{"compound": "Si5C3", "space_group": "Amm2", "system": "at 8 GPa", "method": "MACE-MPA-0 (machine-learned potential)", "average volume per atom [Å^3/atom]": 12}
{"compound": "LaPdP", "space_group": "F-43m", "method": "rSCAN", "average volume per atom [Å^3/atom]": 23}
{"compound": "Ca2AsPS6", "space_group": "R3", "method": "MACE-MPA-0+D3(BJ) (machine-learned potential)", "average volume per atom [Å^3/atom]": 23}
{"compound": "LaCu2BiO2Se2", "space_group": "P4mm", "system": "+1% biaxial strain in the (100) plane", "method": "DFT-r2SCAN", "average volume per atom [Å^3/atom]": 18}
{"compound": "InGaTe", "space_group": "P3m1", "method": "r2SCAN+SOC", "average volume per atom [Å^3/atom]": 27}
{"compound": "B31 nickel monosilicide", "system": "+2% biaxial strain in the (100) plane", "measured": "unstrained NiSi (Pnma): volume = 12.10 Å³/atom (diffraction)", "method": "GFN1-xTB (tight binding)", "remark": "doubtful: it relaxed to a cell whose proportions differ from the given one's by over 8%", "average volume per atom [Å^3/atom]": 14}
{"compound": "BaAgF6", "space_group": "R-3m", "method": "DFT-HSE06", "average volume per atom [Å^3/atom]": 15}
{"compound": "Sn7Se5Te2", "space_group": "R-3m", "method": "r2SCAN0+SOC", "average volume per atom [Å^3/atom]": 28}